{"formula": "Co3NiSi8", "sg": "Pmmm", "xc": "PBEsol", "lattice constant a [Å]": 3.762, "lattice constant b [Å]": 5.337, "lattice constant c [Å]": 7.512, "density [g/cm³]": 5.067, "mean distance to the nearest neighbour [Å]": 2.293}
{"formula": "bismuth(III) sulfide", "case": "2D sheet", "xc": "PBE+D4", "formation energy [eV/atom]": -0.43}
{"formula": "Pt₃Cd₃Sn₂", "sg": "#6", "case": "ε_[001] = +1%, uniaxial", "xc": "PET-OMAD-S (machine-learned potential)", "volume [Å³/atom]": 19.0}
{"formula": "ZrTiPd₂Sn₂", "sg": "#115", "xc": "PBE", "hole mass (harmonic mean over directions) [m_e]": 0.771, "shear modulus (Hill average) [GPa]": 51.34, "Young's modulus (Hill average) [GPa]": 134.5, "elastic constant C11 [GPa]": 192.8, "elastic constant C12 [GPa]": 71.38}
{"formula": "Cu3Fe", "sg": "Fm-3m", "xc": "r²SCAN", "magnetic moment [μB/atom]": 0.77}
{"formula": "WIrO₆", "sg": "#123", "xc": "SCAN", "density of states within about 0.2 eV of the Fermi level [states/eV per atom]": 0.381}
{"formula": "Ca₂TiVO₆", "sg": "#123", "xc": "PET-OMat-S (machine-learned potential)", "volume [Å³/atom]": 11.6}
{"formula": "Au₂VO₃", "sg": "#15", "xc": "PBE+U", "lattice constant a [Å]": 14.47, "lattice constant b [Å]": 10.78, "lattice constant c [Å]": 5.069, "β of the conventional cell [°]": 106.9}
{"formula": "AgFeH₄", "sg": "#65", "xc": "LDA", "volume [Å³/atom]": 7.7}
{"formula": "LaScO3", "sg": "P3m1", "xc": "RPBE", "calculated smallest direct gap [eV]": 3.588, "observed": "LaScO3 (Pnma): band gap = 6.0 eV (onset of optical conductivity)"}
{"formula": "BaTiO3", "sg": "Amm2", "xc": "SevenNet-0 (machine-learned potential)", "volume [Å³/atom]": 13.6, "observed": "volume = 12.85 Å³/atom (diffraction)"}
{"formula": "SnCdZn₂O₄", "sg": "#6", "xc": "PBE", "calculated smallest direct gap [eV]": 1.343}
{"formula": "monoclinic nickel diphosphide", "case": "under biaxial strain of +1.6% in the (100) plane, other dimensions fixed", "xc": "HSEsol", "remark": "doubtful: the k-points may have missed a band edge, or a crossing of bands", "calculated smallest direct gap [eV]": 1.407, "observed": "unstrained NiP2 (C2/c): optical gap = 0.73 eV (298 K)"}
{"formula": "In₃PAs₂", "sg": "#156", "xc": "PBEsol", "remark": "doubtful", "shear modulus (Hill average) [GPa]": 25.31, "Young's modulus (Hill average) [GPa]": 66.44, "elastic constant C11 [GPa]": 96.44, "elastic constant C12 [GPa]": 46.47, "elastic constant C13 [GPa]": 33.81, "elastic constant C33 [GPa]": 109.8}
{"formula": "MnB2", "sg": "P6/mmm", "xc": "r²SCAN", "remark": "not the ground state", "magnetic moment [μB/atom]": 0.98, "observed": "saturation moment per atom = 0.0833 μB (AlB2 type, bulk magnetic measurements)"}
{"formula": "rock-salt SnAs", "sg": "Fm-3m", "case": "at 2 GPa", "xc": "MACE-MPA-0 (machine-learned potential)", "volume [Å³/atom]": 23.3}
{"formula": "VSnO₄", "sg": "#30", "xc": "r²SCAN", "remark": "doubtful: the gap is so narrow that the bands may be inverted", "electron effective mass [m_e]": 1.36}
{"formula": "BaSrZr₂O₆", "sg": "#38", "xc": "PBE", "hole mass (harmonic mean over directions) [m_e]": 1.311}
{"formula": "ScSbSeTe₂", "case": "2D sheet", "xc": "PBE", "lowest optical phonon at the zone centre (negative if imaginary) [cm⁻¹]": 36.25}
{"formula": "Ga₂NAs", "sg": "#115", "case": "+0.75% shear deformation between [001] and [110]", "xc": "PBE", "mean distance to the nearest neighbour [Å]": 2.164, "shortest distance from Ga to its first shell of neighbours [Å]": 2.088, "longest distance from Ga to its first shell of neighbours [Å]": 2.091}
{"formula": "Cs2CuInBr6", "sg": "Fm-3m", "xc": "SevenNet-0 (machine-learned potential)", "lowest optical phonon at the zone centre (negative if imaginary) [cm⁻¹]": -38.68}
{"formula": "HfPbCSn", "sg": "#156", "xc": "PBE", "volume [Å³/atom]": 22.3}
{"formula": "Zr₄AlN₃", "sg": "#194", "xc": "PET-MAD-S 1.6 (machine-learned potential)", "bulk modulus [GPa]": 163}
{"formula": "Hf2W2AlC3", "sg": "P-3m1", "case": "+1.5% biaxial strain in the (0001) plane", "xc": "r²SCAN", "strain normal to the (0001) plane [%]": -1.002}
{"formula": "TaNb₅N₆", "sg": "#25", "case": "under biaxial strain of +1% in the (100) plane, other dimensions fixed", "xc": "PET-OMat-S (machine-learned potential)", "energy relative to the unstrained cell [meV/atom]": 5.480, "mean in-plane stress, positive in tension [GPa]": 7.775}
{"formula": "Ru2Ir3Si10", "sg": "I4/mmm", "xc": "LDA", "formation energy [eV/atom]": -0.45}
{"formula": "ordered AlAs₀.₅Sb₀.₅", "sg": "#115", "xc": "r²SCAN", "elastic constant C13 [GPa]": 46.68, "elastic constant C33 [GPa]": 99.10, "elastic constant C44 [GPa]": 47.95, "Poisson's ratio (Hill average)": 0.254, "Vickers hardness (empirical estimate) [GPa]": 5.719, "longitudinal speed of sound in a polycrystal [km/s]": 5.359}
{"formula": "RuNiTi₂", "sg": "#123", "case": "with the lattice vectors of RuNiAl₂", "xc": "PBE", "mean distance to the nearest neighbour [Å]": 2.550, "mean distance from the Ti site to its 14 nearest neighbours [Å]": 2.730}
{"formula": "CoAsO₃", "sg": "#161", "case": "under biaxial strain of +3% in the (0001) plane, other dimensions fixed", "xc": "PBEsol", "remark": "doubtful", "shortest distance from O to its first shell of neighbours [Å]": 1.921}
{"formula": "Ti₃GeO₈", "sg": "#65", "case": "under biaxial strain of -1.2% in the (010) plane", "xc": "rigid-ion Morse (force field)", "volume [Å³/atom]": 10.0}
{"formula": "HfZr₂N₃", "sg": "#139", "case": "under biaxial strain of +1% in the (100) plane", "xc": "PET-MAD-S 1.6 (machine-learned potential)", "energy relative to the unstrained cell [meV/atom]": 3.085, "mean in-plane stress, positive in tension [GPa]": 4.058}
{"formula": "NbRu₃O₈", "sg": "#65", "xc": "GFN1-xTB (tight binding)", "shear modulus (Hill average) [GPa]": 62.70, "Young's modulus (Hill average) [GPa]": 165.1}